DFT results

According to GFN1-xTB (tight binding), CoNi<sub>3</sub>Si<sub>8</sub> (cobalt nickel silicide) (Pmmm) has a volume of 14.5 Å³/atom. At the rigid-ion Morse (force field) level, tetragonal ZrO<sub>2</sub> (+1% strain applied along the [001] axis) (remark: doubtful) shows a lowest optical phonon at the zone centre (negative if imaginary) of 425.8 cm⁻¹. At the DFT-PBE level, Ga<sub>2</sub>AlP<sub>2</sub>As (P3m1) (remark: without LO-TO splitting) shows a highest zone-center phonon frequency of 419 cm-1. According to DFT-PBE, Sr2TiRuO6 (P4/mmm) has a net magnetic moment of 0.01 μB/atom. According to DFT-PBEsol, β-Si<sub>3</sub>N<sub>4</sub> (ε = +3% along [0001], all other strain components zero) (remark: doubtful) has an energy relative to the unstrained cell of 14.71 meV/atom. At the DFT (LDA) level, ZrHfO<sub>4</sub> (zirconium hafnium oxide) (Pmmn) (remark: doubtful) shows a hole mass (harmonic mean over directions) of 1.152 m_e. According to DFT-PBE, WTaSe3Te (P3m1) (-1.2% biaxial strain in the (0001) plane) has a density of states within about 0.2 eV of the Fermi level of 0.478 states/eV per atom. At the DFT-PBEsol level, CuIn2 (Amm2) (at 1 GPa) shows a volume of 21.1 Å³/atom. According to MS2, In<sub>2</sub>Ga<sub>2</sub>AlP<sub>5</sub> (indium gallium aluminum phosphide) (C222) (remark: doubtful: it includes the strain energy of another functional's geometry) has an energy relative to the Imm2 order of 0.326 meV/atom. According to r2SCAN+D3(BJ), In<sub>2</sub>SeS (P-6m2) (under biaxial strain of +1% in the (0001) plane) has a lattice constant a of 3.985 Å, a lattice constant c of 16.52 Å, a density of 4.979 g/cm³, a mean distance to the nearest neighbour of 2.592 Å, a shortest distance from Se to its first shell of neighbours of 2.634 Å and a longest distance from Se to its first shell of neighbours of 2.635 Å. At the DFT-PBE level, M-YTaO<sub>4</sub> shows a calculated band gap of 4.03 eV. As measured, it has an optical gap of 5.0 eV (single crystal, absorption edge from Tauc plots of polarized transmittance). According to DFT-PBE, C15 ScAl<sub>2</sub> (Fd-3m) has a density of states within about 0.2 eV of the Fermi level of 0.608 states/eV per atom, a shear modulus (Hill average) of 69.10 GPa, a Young's modulus (Hill average) of 164.4 GPa, an elastic constant C11 of 189.0 GPa, an elastic constant C12 of 37.89 GPa and an elastic constant C44 of 65.10 GPa. At the DFT-PBEsol level, Ga<sub>4</sub>As<sub>3</sub>Sb (Cm) (under biaxial strain of +1% in the (001) plane) shows a volume of 24.4 Å³/atom. According to DFT-PBEsol, Ti<sub>3</sub>VO<sub>8</sub> (titanium vanadium oxide) (P-4m2) has a net magnetic moment of 0.08 μB/atom. At the DFT-PBE level, LuGdIn2 (Fm-3m) shows a net magnetic moment of 1.80 μB/atom. According to PET-MAD-S 1.6 (machine-learned potential), fluorite-type NiSi<sub>2</sub> (remark: without LO-TO splitting) has a highest zone-center phonon frequency of 329 cm-1.